At the PBE0+D4 level, Mg3Zn2O5 (R-3m) (-3% uniaxial strain along [1-100]) shows a calculated minimum direct energy gap of 4.956 eV. At the optB86b-vdW level, NiAs-type MoN (P63/mmc) (at 7.5 GPa) shows a DOS near E_F (about ±0.2 eV) of 0.467 states/eV per atom and an average electron speed at the Fermi level of 6.955 10⁵ m/s. At the DFT (LDA) level, Hf3ZrS6Se2 (Pm) ((001) biaxial strain, ε = +3%) shows an atomic volume of 22 Å3/atom. At the DFT-PBE level, SiO2 (Fd-3m) shows a unit-cell edge length a of 7.461 Å, a crystal density of 1.921 g/cc, a mean nearest-neighbor separation of 1.615 Å, a shortest Si–X distance (X in the first shell) of 1.615 Å and a maximum distance from Si to its first-shell neighbors of 1.615 Å. When it is measured, a = 7.12 Å (β-cristobalite, pseudocubic) and the density is 2.2 g/cm³ (β-cristobalite (high), high-temperature phase). According to PBE+D3(BJ), Pb2CaI6 (P3m1) ((0001) biaxial strain, ε = +1.5%) has a unit-cell edge length a of 4.576 Å, a lattice constant c of 20.69 Å, a crystal density of 5.383 g/cc, a mean nearest-neighbor separation of 3.210 Å, a shortest I–X distance (X in the first shell) of 3.148 Å and a maximum distance from I to its first-shell neighbors of 3.241 Å. According to optB88-vdW, ZrW5N6 (C2/m) (on the lattice of ZrNb5N6) has a DOS near E_F (about ±0.4 eV) of 0.559 states/eV per atom. According to MS2, cubic PbZrO3 (Pm-3m) has a ΔH_f of -2.5 eV atom⁻¹. At the DFT-PBEsol level, cubic Li3Bi shows a calculated minimum direct energy gap of 1.122 eV. According to PBE0@PBE, Ga3SbAs2 (Imm2) has a calculated band gap of 1.3 eV. According to PET-OMat-S (machine-learned potential), zinc-blende SiGe (under +1.12% shear between [110] and [001]) (remark: without LO-TO splitting) has a highest Γ-point phonon frequency of 400 1/cm. Measurements on Si0.5Ge0.5 (diamond-type random alloy, Fd-3m) find a highest zone-centre phonon of 490 cm⁻¹ (film, 300 K, Raman scattering). According to PBE+D3(BJ), 2H-SnS2 (P-3m1) (-1% strain applied along the [1-100] axis) has an atomic volume of 22 Å3/atom. According to rigid-ion Morse (force field), Sr2ZrSnO6 (P4/m) (-1% biaxial strain in the (001) plane) has a total energy per atom referenced to zero strain of 2.676 meV per atom and a mean biaxial stress (tension positive) of -3.167 GPa.